* InSe₃ in P1, no. 1: HSE06 volume per atom 32.2 Å³ per atom
* Ca₂LaAgF₈ in I4/mmm, no. 139: r2SCAN volume per atom 14.6 Å³ per atom
* cesium fluorosulfite (CsSO₂F) in Pnma, no. 62: HSE06 volume per atom 23.4 Å³ per atom
* LaZrIr in P4/nmm, no. 129: r2SCAN volume per atom 24.9 Å³ per atom
* Tl₂PbO₄ in Pnma, no. 62: r2SCAN volume per atom 14.9 Å³ per atom
* AgCuInGaTe4 in I-4: HSE06 volume per atom 30.7 Å³ per atom
* Ti₅Te₄ in I4/m, no. 87, non-spin-polarized: r2SCAN volume per atom 21.7 Å³ per atom [observed: Ti5Te4 (I4/m): volume 21.65 Å³/atom (diffraction)]
* Al4CO4 in Cmc21: HSE06 volume per atom 12.4 Å³ per atom [observed: volume 12.46 Å³/atom (diffraction)]
* AlTi₄ON₂ in P6₃/mmc, no. 194: r2SCAN volume per atom 11.4 Å³ per atom
* BaCaPb in Pnma, no. 62: HSE06+D3 volume per atom 36.4 Å³ per atom
* Sr₃Cu₂Sn₇ in Cmmm, no. 65: r2SCAN volume per atom 26.6 Å³ per atom
* ZrMn₂ in P6₃/mmc, no. 194: r2SCAN volume per atom 16.6 Å³ per atom